Calculations on Bi4Se3 (C2/m, no. 12) with PET-OMat-S (machine-learned potential) yield a formation enthalpy of -0.24 eV per atom.
Calculations on PbLaAgSe3 (P21/m, no. 11) with PBEsol yield a median energy of optical excitations of 3.535 eV and a reciprocal of the direction-averaged inverse hole effective mass of 0.942 m_e.
Calculations on Cr6WSi (Pm-3, no. 200) with BEEF-vdW yield a formation enthalpy of 0.00 eV per atom.
Calculations on RbAmO2F2 (R-3m, no. 166) (+2.25% biaxial strain in the (11-20) plane) with PBEsol (remark: doubtful) yield a maximum distance from Rb to its first-shell neighbors of 3.128 Å.
With r2SCAN, we obtain for SnNi2AuIn2 (Cmmm, no. 65) an atomic volume of 18.8 Å3/atom.
With r2SCAN, we obtain for ZrW2NbC4 (C2/m, no. 12) (+2.4% biaxial strain in the (001) plane) a cell parameter a of 10.68 Å, a b-axis lattice constant of 3.225 Å, a lattice parameter c of 5.450 Å, a ρ of 10.76 g/cm^3, an avg. NN distance r_NN of 2.194 Å and a minimum distance from Nb to its nearest neighbors of 2.262 Å.
Calculations on BaSBr (Immm, no. 71) with PET-OMAD-S (machine-learned potential) (remark: without LO-TO splitting) yield a maximum zone-center phonon frequency (no LO-TO splitting) of 484 cm-1.
With AM05, we obtain for Ti4FeC2N3 (R3m, no. 160) an atomic volume of 9.1 Å3/atom.
Calculations on O (P42/mnm, no. 136) with SCAN+rVV10 yield a max. atomic spin moment m_s of 0.832 μB.
With PBEsol, we obtain for ScTi2As (Cmcm) (on the lattice of ScZr2As) a bulk modulus B of 56 GPa.
With PBEsol, we obtain for LuSeH (P-6m2, no. 187) a formation enthalpy of -1.43 eV per atom.
With PET-OMat-S (machine-learned potential), we obtain for TiRhCoGa (F-43m, no. 216) an atomic volume of 13.5 Å3/atom.
Calculations on COS (R3m, no. 160) (at 2 GPa) with r2SCAN+D3(BJ) yield an atomic volume of 17.6 Å3/atom.
With r2SCAN, we obtain for Co2Ni2GeSi (P4mm, no. 99) (remark: doubtful; without LO-TO splitting) a maximum zone-center phonon frequency (no LO-TO splitting) of 440 cm-1.
With PBEsol, we obtain for U4Ir4TlIn (P4/m) (+2.25% biaxial strain in the (001) plane) an atomic volume of 20.4 Å3/atom.
Calculations on Cd3SnO (Pm-3m, no. 221) with PBEsol (remark: doubtful) yield an avg. NN distance r_NN of 2.509 Å.
Calculations on PbSr4O5 (C2/m, no. 12) with PET-MAD-S 1.6 (machine-learned potential) (remark: without LO-TO splitting) yield a maximum zone-center phonon frequency (no LO-TO splitting) of 392 cm-1.
With MACE-MPA-0 (machine-learned potential), we obtain for Sc3CuGa3Ge2 (P-62m, no. 189) a stiffness matrix element C44 of 66.21 GPa, a ν_H of 0.290, a polycrystalline P-wave velocity of 5.158 km s⁻¹, an isotropic aggregate V_S of 2.804 km s⁻¹ and a Debye temperature derived from elastic moduli of 360.1 K.
Calculations on Na3CrH6 (C2/m) (-1.5% biaxial strain in the (001) plane) with B3LYP yield a net magnetization of 0.30 μB/atom.
Calculations on CaAgPb2 (P4/nmm, no. 129) with LDA yield a formation enthalpy of -0.34 eV per atom.
With HSE06, we obtain for Sc4ZrZn5 (P4/mmm, no. 123) a bulk modulus B of 84 GPa.
Calculations on Fe2PdAlC (P4/mmm, no. 123) with HSE06 yield a calculated E_gap of 0.00 eV.
With PBEsol, we obtain for KMg4As3 (P4/mmm, no. 123) an atomic volume of 25.0 Å3/atom.
When MgGeO3 (Pbca) is measured, the optical gap is 5.68 eV (polycrystal, 295 K, diffuse reflectance). With TM, we obtain for MgGeO3 (R3, no. 146) a calculated minimum direct band gap of 3.148 eV.
With PET-MAD-S 1.6 (machine-learned potential), we obtain for HfZr3Si8 (Cm, no. 8) (Cm order) an atomic volume of 16.6 Å3/atom.
With LAK, we obtain for Cd3Mg2Te5 (R3m, no. 160) (+0.8% biaxial strain in the (0001) plane) a reciprocal of the direction-averaged inverse hole effective mass of 0.347 m_e.
With rev-vdW-DF2, we obtain for HfZrSeS5 (Pm, no. 6) an isotropic shear modulus μ (Hill approximation) of 21.48 GPa, a Young's modulus (Voigt–Reuss–Hill average) of 54.89 GPa, a ν_H of 0.278 and a reciprocal of the direction-averaged inverse hole effective mass of 0.624 m_e.
Calculations on Ba2AgCd4Al3 (P-4m2, no. 115) (on the lattice of Ba2AgIn4Al3) with r2SCAN (remark: doubtful) yield a DOS within ~0.2 eV of E_F of 0.565 states/eV per atom.
With PBEsol, we obtain for Pr2SeH4 (R-3m) a DOS within ~0.2 eV of E_F of 1.984 states/eV per atom, a spin polarisation in the vicinity of the Fermi level of 100 % and a max. atomic spin moment m_s of 1.856 μB.
With PET-OMat-S (machine-learned potential), we obtain for Mg4MnSe4Te (I-4) an atomic volume of 28.0 Å3/atom.
With PBEsol, we obtain for Cr3CoAl4 (P4/mmm, no. 123) a reflectivity at 589 nm of 53.77 %, an optical constant n at 589 nm of 3.142, an imaginary refractive index (589 nm) of 3.167, an optical constant n at 193 nm of 2.605 and an imaginary refractive index (193 nm) of 2.289.
Calculations on Ca4NiSe6 (R-3c, no. 167) with LDA (remark: doubtful: the gap is so narrow that the bands may be crossed or inverted) yield a calculated minimum direct band gap of 0.042 eV.